Computed values

PET-OMAD-S (machine-learned potential) predicts that Na<sub>2</sub>MgHfTe<sub>4</sub> (space group P2/m, #10) has a shear modulus (Hill average) of 17.76 GPa, a Young's modulus (Hill average) of 44.77 GPa, a Poisson's ratio (Hill average) of 0.260, a longitudinal speed of sound in a polycrystal of 3.126 km/s, a transverse speed of sound in a polycrystal of 1.779 km/s and an elastic Debye temperature of 193.7 K.
HISS gives CdGePBi (space group I2<sub>1</sub>2<sub>1</sub>2<sub>1</sub>, #24) a volume of 27.3 Å³ per atom.
HSE gives HfZrV10 (space group C2/m) (+1.6% biaxial strain in the (001) plane) (remark: doubtful) an energy relative to the unstrained cell of 5.033 meV/atom.
r²SCAN gives Cu<sub>2</sub>InAlSe<sub>3</sub>S (space group P1, #1) a volume of 22.2 Å³ per atom.
HSE predicts that RbKMgH<sub>4</sub> (space group I4mm, #107) (at 20 GPa) has a computed smallest direct gap of 4.922 eV.
r²SCAN predicts that post-perovskite CaSnO<sub>3</sub> has an energy of formation of -2.47 eV per atom.
r2SCAN+D3(BJ) predicts that In<sub>2</sub>Ga<sub>6</sub>Se<sub>7</sub>S (space group P3m1, #156) has a hole mass (harmonic mean over directions) of 0.333 m_e.
DD-r2SCANH gives CsRbSn<sub>2</sub>O<sub>3</sub> (space group R-3m, #166) (at 4.5 GPa) a computed smallest direct gap of 1.938 eV.
r²SCAN gives Lu<sub>2</sub>BiAsO<sub>8</sub> (space group C2, #5) (on the lattice of Lu2BiSbO8) a computed smallest direct gap of 1.754 eV.
PET-OMAD-S (machine-learned potential) gives VTa<sub>4</sub>NbC<sub>6</sub> (space group P-3m1, #164) (remark: without LO-TO splitting) a top optical phonon of 692 cm⁻¹.
HSE gives TaW (space group Cmmm, #65) a volume of 16.8 Å³ per atom.
rVV10+SOC predicts that Mg<sub>2</sub>Cd<sub>2</sub>STe<sub>3</sub> (space group Pmm2, #25) has a transverse speed of sound in a polycrystal of 1.714 km/s and an elastic Debye temperature of 180.2 K.
PET-OMat-S (machine-learned potential) gives SrLiZn (space group P4/nmm, #129) (remark: without LO-TO splitting) a top optical phonon of 271 cm⁻¹.
r²SCAN gives zincblende AlP (space group F-43m, #216) (-0.5% biaxial strain in the (110) plane) a density of 2.365 g/cm³, a mean distance to the nearest neighbour of 2.361 Å, a shortest distance from Al to its first shell of neighbours of 2.361 Å, a longest distance from Al to its first shell of neighbours of 2.367 Å and a strain normal to the (110) plane of 0.304 %. As measured, unstrained AlP (zincblende, F-43m) has a density of 2.42 g/cm³ (298 K).
r²SCAN predicts that zincblende AlAs (space group F-43m, #216) (-1% biaxial strain in the (111) plane) has an energy relative to the unstrained cell of 2.512 meV/atom and a mean in-plane stress, positive in tension of -1.784 GPa.
MACE-MPA-0+D3(BJ) (machine-learned potential) predicts that Mg<sub>4</sub>Pb<sub>2</sub>Se<sub>5</sub>S (space group C2/m, #12) has a transverse speed of sound in a polycrystal of 2.446 km/s and an elastic Debye temperature of 287.3 K.
DFT-LDA predicts that Mg3Te2S (space group Cc) (+1.5% biaxial strain in the (001) plane) has a volume of 29.0 Å³ per atom.
MACE-MPA-0 (machine-learned potential) gives Au6As2O6SeS (space group R3) (on the lattice of Ag6As2O6SeS) (remark: without LO-TO splitting) a top optical phonon of 898 cm⁻¹.
HSE gives Hf<sub>4</sub>GeSi (space group I422, #97) a density of states within about 0.2 eV of the Fermi level of 0.349 states/eV per atom.
LAK predicts that TiRhAs (space group F-43m) (-1% uniaxial strain along [111]) has an energy relative to the unstrained cell of 0.938 meV/atom and a uniaxial stress, positive in tension of -1.730 GPa.
GGA-PBEsol predicts that CsNO<sub>3</sub> (space group R3m, #160) has a lowest optical phonon at the zone centre (negative if imaginary) of 86.10 cm⁻¹, a mean electronic relative permittivity of 2.257, a long-wavelength refractive index (mean over directions) of 1.502 and a birefringence (extraordinary less ordinary index) of -0.185. In the lab, CsNO3 (hexagonal, P31) shows a refractive index of 1.55.
rVV10 gives SnSTe (space group P3m1, #156) a density of states within about 0.2 eV of the Fermi level of 0.409 states/eV per atom.
DFT-LDA gives Cu<sub>2</sub>InGaTe<sub>4</sub> (space group I-4, #82) a volume of 28.0 Å³ per atom.
r²SCAN predicts that RbZnInBr<sub>6</sub> (space group P312, #149) (remark: without LO-TO splitting) has a top optical phonon of 196 cm⁻¹.
GGA-PBEsol predicts that B2 VRu (-1% biaxial strain in the (111) plane) has a volume of 13.0 Å³ per atom. As measured, unstrained VRu (Pm-3m) has a volume of 13.50 Å³/atom (diffraction).
PBEsol+D3(BJ) gives B19 AuCd (space group Pmma, #51) a density of states within about 0.4 eV of the Fermi level of 0.283 states/eV per atom.
DFT-LDA gives Cs<sub>2</sub>NaInI<sub>4</sub> (space group P2/m, #10) (remark: doubtful: it includes the strain energy of another functional's geometry) an energy of formation of -1.39 eV per atom.
HSE predicts that CoNiCd<sub>2</sub> (space group P4/mmm, #123) has a lowest optical phonon at the zone centre (negative if imaginary) of 75.60 cm⁻¹.
GGA-PBEsol predicts that La<sub>2</sub>PtSi<sub>3</sub> (space group Imm2, #44) has an energy of formation of -1.00 eV per atom.
HISS predicts that CuRhPt4Al6 (space group I4/mmm) has a density of states within about 0.4 eV of the Fermi level of 0.265 states/eV per atom.
r²SCAN gives GaAl<sub>3</sub>B<sub>2</sub>As<sub>6</sub> (space group P3m1, #156) (remark: without LO-TO splitting) a top optical phonon of 662 cm⁻¹.
GGA-PBEsol predicts that TaNiCu (space group P-6m2, #187) has a resistivity at 300 K of 24.5 μΩ cm.